Computed values

DFT-PBEsol run on zinc blende niobium nitride finished: density of electronic states g(E) within roughly 0.2 eV on either side of the Fermi level = 0.690 states/eV per atom, average Fermi velocity = 3.747 10⁵ m/s
DFT (LDA) run on AgC6 [P6/mmm] (remark: doubtful: it relaxed to a cell whose proportions differ from the given one's by over 8%) finished: density of electronic states g(E) within roughly 0.2 eV on either side of the Fermi level = 0.154 states/eV per atom
revPBE run on HfTiGeSi3 [C2] finished: density of electronic states g(E) within roughly 0.2 eV on either side of the Fermi level = 0.349 states/eV per atom
revPBE run on TaTiSiGe [No. 59], biaxially strained by +2.4% in the (100) plane, cell otherwise fixed finished: density of electronic states g(E) within roughly 0.2 eV on either side of the Fermi level = 0.467 states/eV per atom
DFT-r2SCAN run on β-LiAl [Fd-3m] finished: density of electronic states g(E) within roughly 0.2 eV on either side of the Fermi level = 0.154 states/eV per atom, average Fermi velocity = 5.254 10⁵ m/s, arithmetic mean of the Voigt and Reuss shear moduli = 40.28 GPa, Young's modulus (Voigt–Reuss–Hill average) = 94.95 GPa, c11 = 78.31 GPa, c12 = 34.72 GPa
DFT (LDA) run on Co [Fm-3m] finished: density of electronic states g(E) within roughly 0.2 eV on either side of the Fermi level = 1.101 states/eV per atom, average Fermi velocity = 3.855 10⁵ m/s, spin polarisation near the Fermi level = -72.50 %, largest atomic spin magnetic moment = 1.650 μB [experiment: Co (cubic close-packed (fcc), nanocrystalline, Fm-3m): ordered moment 1.8 μB (film, 21.6 nm, for Co, 300 K, SQUID magnetometry)]
DFT (LDA) run on Co₄C₂AsCl [No. 187] finished: density of electronic states g(E) within roughly 0.2 eV on either side of the Fermi level = 0.461 states/eV per atom
DFT-PBEsol run on LiCa2Mg [Fm-3m], -1% biaxial strain in the (001) plane finished: density of electronic states g(E) within roughly 0.2 eV on either side of the Fermi level = 1.092 states/eV per atom, average Fermi velocity = 4.321 10⁵ m/s